DFT results

Ti3V2N4 [C2/m] (at 12 GPa) was studied in r²SCAN, where its lattice parameter a equals 9.620 Å, its b lattice parameter equals 2.906 Å, its cell parameter along the c axis equals 7.266 Å, its ρ equals 5.823 g/cm^3, its average distance from each atom to its closest neighbor equals 2.002 Å and its minimum first-shell coordination distance d$_{min}$ of V equals 1.947 Å.
cubic Br$_{6}$K$_{2}$Os was studied in r²SCAN, where its lattice parameter a equals 10.35 Å, its ρ equals 4.486 g/cm^3, its average distance from each atom to its closest neighbor equals 2.750 Å, its minimum first-shell coordination distance d$_{min}$ of Os equals 2.491 Å and its largest Os–ligand distance in the first coordination shell equals 2.491 Å. Measurements on it find a = 10.319 Å (single crystal, 250 K, single-crystal X-ray diffraction).
V5S4Se6 [P3m1] (-3.6% uniaxial strain along [1-100]) was studied in r2SCAN+D3(BJ), where its lattice parameter a equals 3.183 Å, its cell parameter along the c axis equals 30.45 Å, its ρ equals 5.214 g/cm^3, its average distance from each atom to its closest neighbor equals 2.370 Å, its minimum first-shell coordination distance d$_{min}$ of Se equals 2.430 Å and its largest Se–ligand distance in the first coordination shell equals 2.477 Å.
Al$_{5}$CoNiTi$_{4}$ [Pm] (-3% biaxial strain in the (010) plane) was studied in r²SCAN, where its lattice parameter a equals 6.595 Å, its b lattice parameter equals 3.049 Å, its cell parameter along the c axis equals 8.109 Å, its ρ equals 4.535 g/cm^3, its average distance from each atom to its closest neighbor equals 2.457 Å and its minimum first-shell coordination distance d$_{min}$ of Ni equals 2.393 Å.
Ag$_{2}$GeSe$_{8}$SiSn$_{2}$ [C2] was studied in r²SCAN, where its lattice parameter a equals 8.866 Å, its b lattice parameter equals 10.54 Å, its cell parameter along the c axis equals 8.840 Å, its ρ equals 4.768 g/cm^3, its average distance from each atom to its closest neighbor equals 2.427 Å and its cell angle beta (conventional cell) equals 90.11 °.
Within GGA-PBEsol, IrNi$_{2}$Si$_{4}$V$_{2}$ [P3m1] is found to have a lattice parameter a of 3.827 Å, a cell parameter along the c axis of 9.986 Å, a ρ of 6.869 g/cm^3, an average distance from each atom to its closest neighbor of 2.361 Å, a minimum first-shell coordination distance d$_{min}$ of Ni of 2.328 Å and a largest Ni–ligand distance in the first coordination shell of 2.420 Å.
C$_{4}$H$_{16}$B$_{5}$NO$_{11}$ [P1] (-0.75% biaxial strain in the (001) plane) was studied in HSE06+D3, where its lattice parameter a equals 8.829 Å, its b lattice parameter equals 9.296 Å, its cell parameter along the c axis equals 9.736 Å, its ρ equals 1.521 g/cm^3, its average distance from each atom to its closest neighbor equals 1.150 Å and its minimum first-shell coordination distance d$_{min}$ of B equals 1.347 Å.
Within r²SCAN, WMoP2Sb2 [Cm] (+1.2% biaxial strain in the (001) plane) is found to have a lattice parameter a of 12.19 Å, a b lattice parameter of 3.325 Å, a cell parameter along the c axis of 5.398 Å, a ρ of 8.886 g/cm^3, an average distance from each atom to its closest neighbor of 2.515 Å and a minimum first-shell coordination distance d$_{min}$ of W of 2.505 Å.
Pb$_{2}$SSn$_{4}$Te$_{5}$ [P3m1] was studied in HSE, where its lattice parameter a equals 4.466 Å, its cell parameter along the c axis equals 21.87 Å, its ρ equals 6.857 g/cm^3, its average distance from each atom to its closest neighbor equals 3.126 Å, its minimum first-shell coordination distance d$_{min}$ of S equals 2.964 Å and its largest S–ligand distance in the first coordination shell equals 3.040 Å.
Within r²SCAN, AlAs$_{2}$Ga$_{3}$P$_{2}$ [Cm] (at 3 GPa) is found to have a lattice parameter a of 12.90 Å, a b lattice parameter of 3.889 Å, a cell parameter along the c axis of 6.732 Å, a ρ of 4.474 g/cm^3, an average distance from each atom to its closest neighbor of 2.359 Å and a minimum first-shell coordination distance d$_{min}$ of Al of 2.362 Å.
Within rVV10, C$_{40}$H$_{42}$ [P$\bar{1}$] (at 1 GPa) is found to have a lattice parameter a of 6.056 Å, a b lattice parameter of 9.213 Å, a cell parameter along the c axis of 13.45 Å, a ρ of 1.279 g/cm^3, an average distance from each atom to its closest neighbor of 1.134 Å and a minimum first-shell coordination distance d$_{min}$ of C of 1.086 Å. Measurements on C40H42 (P-1) find a = 6.584, b = 9.219, c = 13.54 Å (single crystal, 100 K, single-crystal X-ray diffraction, on the paper's own axes).
Within GGA-PBEsol, N$_{3}$VZr$_{2}$ [Immm] is found to have a lattice parameter a of 3.128 Å, a b lattice parameter of 4.465 Å, a cell parameter along the c axis of 9.337 Å, a ρ of 7.014 g/cm^3, an average distance from each atom to its closest neighbor of 2.175 Å and a minimum first-shell coordination distance d$_{min}$ of Zr of 2.191 Å.
Within HSE, Al$_{4}$O$_{8}$Si [C2/m] (-1.2% biaxial strain in the (001) plane) is found to have a lattice parameter a of 11.64 Å, a b lattice parameter of 2.816 Å, a cell parameter along the c axis of 9.043 Å, a ρ of 3.616 g/cm^3, an average distance from each atom to its closest neighbor of 1.756 Å and a minimum first-shell coordination distance d$_{min}$ of Si of 1.726 Å. Experiment gives unstrained Al4O8Si (2:1 mullite, Pbam) a density of 3.125 g/cm³ (298 K, X-ray diffraction).
GeSb$_{2}$Te$_{4}$ [R3m] (+1.2% uniaxial strain along [11-20]) was studied in rev-vdW-DF2, where its lattice parameter a equals 4.250 Å, its cell parameter along the c axis equals 42.44 Å, its ρ equals 6.156 g/cm^3, its average distance from each atom to its closest neighbor equals 2.984 Å, its minimum first-shell coordination distance d$_{min}$ of Sb equals 3.005 Å and its largest Sb–ligand distance in the first coordination shell equals 3.195 Å. Experiment gives unstrained GeSb2Te4 (stable, layered, R-3m) a density of 6.467 g/cm³ (calculated from lattice parameters).
rosiaite-type NiO$_{6}$Sb$_{2}$ [P$\bar{3}$1m] (at 3 GPa) was studied in r²SCAN, where its lattice parameter a equals 5.151 Å, its cell parameter along the c axis equals 4.366 Å, its ρ equals 6.590 g/cm^3, its average distance from each atom to its closest neighbor equals 2.000 Å, its minimum first-shell coordination distance d$_{min}$ of Ni equals 2.116 Å and its largest Ni–ligand distance in the first coordination shell equals 2.116 Å. Measurements on NiO6Sb2 (P-31m) at ambient pressure find a = 5.076, c = 4.533 Å (powder XRD).
ordered VSe$_{1.75}$S$_{0.25}$ [P3m1] (no spin) was studied in r2SCAN+D3(BJ), where its lattice parameter a equals 6.611 Å, its cell parameter along the c axis equals 6.147 Å, its ρ equals 5.628 g/cm^3 and its average distance from each atom to its closest neighbor equals 2.417 Å.